Computed values

[r²SCAN+D4] strontium zincate (space group #166), biaxially strained by +1.2% in the (0001) plane: calculated bandgap = 2.70 eV [measured: SrZnO2 (Pnma): band gap = 3.95 eV (nanostructure, optical absorption edge)]
[r²SCANh] magnesium germanium nitride (space group #166), biaxially strained by -3% in the (10-10) plane: calculated bandgap = 3.84 eV [measured: MgGeN2 (Pna21): band gap = 4.28 eV (film, optical transmittance)]
[DFT (PBEsol)] Ag3B (space group #182): calculated bandgap = 0.00 eV
[HSEsol+SOC] Ca2PdAgP2 (space group #187): calculated bandgap = 0.00 eV
[DFT-LDA] YScAl2N4 (space group #12), biaxially strained by +4.5% in the (001) plane: calculated bandgap = 0.68 eV
[BEEF-vdW] Tl2O6BrCl (space group #160): calculated bandgap = 3.97 eV
[DFT (PBEsol)] Au2AgZn (space group R-3m), on the lattice of Au2AgAl: calculated bandgap = 0.00 eV
[DSH] Cs2SeF2Cl4 (space group I4/mmm): calculated bandgap = 4.88 eV
[DD-PBE0] Ba3SrZn2As2Sb2 (space group Pm): calculated bandgap = 0.95 eV
[HSE06 hybrid DFT] Sr2IrRhN2 (space group Pmmm): calculated bandgap = 0.00 eV
[r²SCANh] NaLiCdO2 (space group P3m1), +3% biaxial strain in the (11-20) plane, other dimensions held: calculated bandgap = 2.09 eV
[HSEsol] BiTeF (space group #186): calculated bandgap = 1.71 eV
[r²SCANh] Rb2YScS4 (space group #10): calculated bandgap = 2.97 eV
[DFT (PBEsol)] Ga2AlInN2As2 (space group Pm): calculated bandgap = 0.00 eV
[HISS] gamma-Si3N4 (space group Fd-3m): calculated bandgap = 5.54 eV [measured: band gap = 5.05 eV (γ, spinel, direct)]
[AM05+U] 15R-zinc(II) sulfide, +1.6% (0001) biaxial strain, out-of-plane dimension fixed: calculated bandgap = 2.54 eV [measured: unstrained ZnS (phase not stated): band gap = 3.7 eV (bulk)]
[HSE12s] CrGa (space group Cmcm) (remark: doubtful: it relaxed to a cell whose proportions differ from the given one's by over 8%): calculated bandgap = 0.00 eV
[HISS] K2BaMo2O8 (space group R-3m): calculated bandgap = 7.05 eV
[DFT (PBEsol)] Cd3SnSeTe3 (space group #123): calculated bandgap = 0.00 eV
[PBEsol+D3(BJ)] trimagnesium dinitride (space group #194): calculated bandgap = 1.49 eV [measured: Mg3N2 (anti-bixbyite, Ia-3): band gap = 2.8 eV]
[HSE12+SOC] Hf2ZrN2 (space group #12): calculated bandgap = 0.00 eV
[AM05] Sn2GePb9 (space group #156): calculated bandgap = 0.00 eV
[HSE06 hybrid DFT] WPt5 (space group #189), at 4.5 GPa: calculated bandgap = 0.00 eV
[r²SCAN+D3(BJ)-ATM] MgZnO2 (space group #21): calculated bandgap = 2.55 eV [measured: Mg0.5Zn0.5O (alloy): band gap = 4.5 eV (film)]
[HSE06 hybrid DFT] In2Ge2S7 (space group #227): calculated bandgap = 0.00 eV
[WC] Zr2AgGa (space group #123): calculated bandgap = 0.00 eV
[DFT-LDA] wurtzite GaN (space group P63mc), +3% biaxial strain in the (10-10) plane: calculated bandgap = 1.44 eV [measured: unstrained GaN (P63mc): band gap = 3.39 eV (300 K)]
[PBEsol+DMFT] ZrRuIrAl (space group #44): calculated bandgap = 0.00 eV
[HSE06+D3] antimony selenide bromide (space group #156): calculated bandgap = 1.44 eV [measured: SbSeBr (Pnma): band gap = 1.92 eV (single crystal, photoconductivity spectrum)]
[SOGGA11] LaSi3Ge2 (space group Imm2): calculated bandgap = 0.00 eV
[HSE06 hybrid DFT] CsYSe2 (space group #160), lattice fixed to that of CsScSe2: calculated bandgap = 2.50 eV
[HSE12] KRhSe2 (space group #160), biaxially strained by +1.5% in the (0001) plane: calculated bandgap = 2.02 eV